Computed values

We ran PBE+D3(BJ) on Ca2NCl (R-3m) and found that its cell volume per atom is 18.6 Å^3/atom.
We ran DFT-r2SCAN on MnPdNi6 (P4/mmm) and found that its cell volume per atom is 11.5 Å^3/atom.
We ran HSEsol on La2Y2Lu2O9 (P3m1) ([0001] axis strained uniaxially by -2.4%) and found that its computed Eg (direct) is 5.241 eV.
We ran EAM (force field) on L12 PtAu3 (Pm-3m) ([111] axis strained uniaxially by -0.5%) and found that its E(ε) − E(0) is 0.206 meV per atom and its axial stress under uniaxial loading (tensile positive) is -0.764 GPa.
Measurements on HgTe (F-43m) find a volume of 33.70 Å³/atom (diffraction). We ran Stillinger-Weber (force field) on wurtzite HgTe (P63mc) and found that its cell volume per atom is 33.7 Å^3/atom.
Measurements on unstrained LiNbO3 (R3c) find a volume of 10.62 Å³/atom (293 K, diffraction). We ran DFT-PBEsol on ferroelectric LiNbO3 (R3c) (-2% uniaxial strain along [1-100]) and found that its cell volume per atom is 10.4 Å^3/atom.
Measurements on GaAs (F-43m) find a volume of 22.59 Å³/atom (diffraction). We ran DFT-PBEsol on GaAs (P63/mmc) and found that its cell volume per atom is 18.8 Å^3/atom.
We ran PET-OMat-S (machine-learned potential) on RuCo2NiSi8 (C2/m) (-1% biaxial strain in the (100) plane) and found that its E(ε) − E(0) is 1.188 meV per atom and its half-trace of the in-plane stress tensor (compression negative) is -1.241 GPa.
When CdZnGeO4 (Imma) ((010) in-plane biaxial strain of +1.5%) is calculated with r2SCAN0, the computed Eg (direct) is 3.775 eV.
Experiment gives unstrained WSe2 (P63/mmc) a refractive index of 4.5 (at 589 nm, only one index listed). When 2H-WSe2 ((0001) in-plane biaxial strain of +4.5%) is calculated with PBE+D3(BJ) (remark: doubtful), the mean clamped-ion dielectric constant is 13.76 and the directionally averaged long-wavelength refractive index is 3.709.
When PbNbO3 (Pm-3m) is calculated with DFT-PBEsol, the formation enthalpy is -2.07 eV per atom.
We ran PET-OMAD-S (machine-learned potential) on W2ZrN3 (P3m1) and found that its second-order elastic constant C11 is 273.9 GPa, its second-order elastic constant C12 is 187.2 GPa, its second-order elastic constant C13 is 206.1 GPa, its second-order elastic constant C33 is 561.6 GPa and its second-order elastic constant C44 is -2.67 GPa.
We ran DFT-PBEsol on Mg5Cd3S8 (P-4) and found that its lattice parameter a is 5.710 Å, its c lattice constant is 11.44 Å, its density is 3.183 g/cm^3, its average nearest-neighbor distance is 2.458 Å, its shortest S–neighbor distance in the first coordination shell is 2.441 Å and its maximum distance from S to its first-shell neighbors is 2.528 Å.
When Pb2RuSnO6 (P4/mmm) is calculated with SevenNet-l3i5 (machine-learned potential), the lowest ω_opt(Γ) (< 0 if imaginary) is -98.85 cm⁻¹.
When half-Heusler TiCoSb ([110] axis strained uniaxially by +1.2%) is calculated with LAK, the computed bandgap energy is 1.20 eV.
When chalcopyrite-type LiPN2 ((001) in-plane biaxial strain of -0.5%) is calculated with optB88-vdW, the effective mass of electrons is 0.45 mₑ.
We ran SevenNet-0 (machine-learned potential) on HfGeSi2O8 (C2/m) and found that its VRH shear modulus G is 132.5 GPa, its E_Hill is 336.8 GPa, its ν_VRH is 0.271, its aggregate compressional wave velocity VP is 8.175 km s⁻¹, its polycrystalline shear wave velocity is 4.582 km s⁻¹ and its elastic Debye temperature θD is 715.8 K.
When Zr5CN4 (R-3m) is calculated with DFT-PBE, the formation enthalpy is -1.61 eV per atom.
We ran DFT-PBE on Ta3Nb3Ru2C4 (P-3m1) ([1-100] axis strained uniaxially by +1%) and found that its electronic density of states near the Fermi level (within about 0.4 eV) is 0.548 states/eV per atom, its E(ε) − E(0) is 1.380 meV per atom and its axial stress under uniaxial loading (tensile positive) is 3.468 GPa.
We ran MACE-MPA-0 (machine-learned potential) on Cd2In3GaO8 (R-3m) and found that its second-order elastic constant C44 is 41.81 GPa, its ν_VRH is 0.342, its aggregate compressional wave velocity VP is 5.410 km s⁻¹, its polycrystalline shear wave velocity is 2.652 km s⁻¹ and its elastic Debye temperature θD is 369.8 K.
We ran revTPSS on InGaPAs (R3m) and found that its computed bandgap energy is 0.29 eV.
We ran MACE-MPA-0 (machine-learned potential) on Hf4Mo2BN (P-3m1) and found that its cell volume per atom is 16.1 Å^3/atom.
We ran DFT-r2SCAN on ZnGeO2 (P4/nmm) (remark: doubtful: it includes the strain energy of another functional's geometry) and found that its formation enthalpy is -1.10 eV per atom.
When FeSeS (Pmn2_1) ((100) in-plane biaxial strain of -1.2%) is calculated with GW (G0W0@PBEsol), the computed bandgap energy is 0.76 eV.